Calculated properties

When MgCd2SeTe2 in Cm, #8 is calculated with PET-MAD-S 1.6 (machine-learned potential), the volume per atom is 32.4 Å³ per atom.
When GeGa2O4 in Ama2, #40 is calculated with r²SCAN+rVV10, the E_form is -1.79 eV atom⁻¹.
When Rh2Zr2AsP in P-4m2, #115 is calculated with SevenNet-0 (machine-learned potential), the E_form is -0.91 eV atom⁻¹.
When LaLuCu2O4 in P-3m1 is calculated with AM05, the electron band mass is 0.71 mₑ.
When SnGaO2 in R-3m, #166 is calculated with rSCAN, the density of states within about 0.2 eV of the Fermi energy is 0.094 states/eV per atom.
We ran r²SCAN+rVV10 on GaTaSeCl4 in C2, #5 and found that its volume per atom is 26.2 Å³ per atom.
In experiments on unstrained Al4CO4 (Cmc21), the volume is 12.46 Å³/atom (diffraction). When aluminum tetraoxycarbide in Cmc21, #36 (under uniaxial strain of -2% in the [010] direction) is calculated with DFT (r2SCAN), the volume per atom is 12.3 Å³ per atom.
When Zn4O3S in I-42m, #121 (P = 4 GPa) is calculated with DFT (PBEsol), the volume per atom is 12.9 Å³ per atom.
We ran r²SCAN+D3(BJ) on HgK2Te2 in I4/mmm, #139 and found that its calculated minimum direct energy gap is 1.917 eV.
When CaRbCsH4 in I4mm, #107 (shear strain of +3% between the [100] and [001] directions) is calculated with hybrid DFT (HSE06), the calculated minimum direct energy gap is 4.187 eV.
We ran optB86b-vdW on Fe2LaGe2 in I4/mmm, #139 (under uniaxial strain of +0.8% in the [100] direction) and found that its density of states within about 0.2 eV of the Fermi energy is 0.757 states/eV per atom.
We ran DFT (PBEsol) on InFeZr2 in P4/mmm, #123 (remark: without LO-TO splitting) and found that its highest-frequency Γ mode without LO–TO splitting is 202 cm-1.
When KBrF2 in P63/mmc, #194 is calculated with DFT (r2SCAN), the electron band mass is 1.08 mₑ.
We ran r²SCAN+rVV10 on SnGeS2 in Pm, #6 (remark: without LO-TO splitting) and found that its highest-frequency Γ mode without LO–TO splitting is 278 cm-1.
We ran DFT (r2SCAN) on InMgZr2 in Cmmm, #65 and found that its density of states within about 0.2 eV of the Fermi energy is 0.716 states/eV per atom, its average electron speed at the Fermi level is 3.680 10⁵ m/s, its free-carrier plasma energy averaged over all directions is 4.060 eV and its orientation-averaged ρλ product is 14.22 10⁻¹⁶ Ω m².
We ran HISS on CuPd2In in Fm-3m (on the lattice of HfPd2In) and found that its lowest Γ-point phonon frequency excluding acoustic modes (imaginary reported as negative) is 76.98 cm-1.